aluminum monoselenide in R3m, #160 by rev-vdW-DF2 => volume 25.1 Å³/atom
Fr2AgBiBr2Cl4 in I4/mmm by DFT-HSE06 => calculated smallest direct gap 3.644 eV
CN₂OS₂ in P2₁2₁2₁, #19, under an applied pressure of 2 GPa by r²SCAN+D3(BJ) => volume 15.4 Å³/atom
Sn₃CdSSe₃ in R3m, #160 by mBEEF => volume 27.1 Å³/atom
Mg₃Sc₂Os in P4/mmm, #123 by DFT (LDA) => volume 20.0 Å³/atom
NiPtAl2 in P4/mmm by PET-OMat-S (machine-learned potential) => formation energy -0.78 eV/atom
InSnS3 in P-31m by optPBE-vdW => volume 25.9 Å³/atom
Nb₅AlC₂ in P6̄m2, #187 by HSE12s => calculated band gap 0.00 eV
Cu₂Ga₂Al in P3̄m1, #164 by DFT-r2SCAN => resistivity times mean free path, ρλ (along c) 8.627 10⁻¹⁶ Ω m²
ZrTiSi in I4/mmm, #139 by HISS => calculated band gap 0.00 eV
ScPtAl in P6̄2m, #189 by HISS+SOC => density of states within about 0.2 eV of the Fermi level 0.483 states/eV per atom
hcp iridium in P6₃/mmc, #194, +3.6% (112̄0) biaxial strain by PBEsol+SOC => volume 14.8 Å³/atom; vs expt.: unstrained Ir (Fm-3m): volume = 14.15 Å³/atom (diffraction)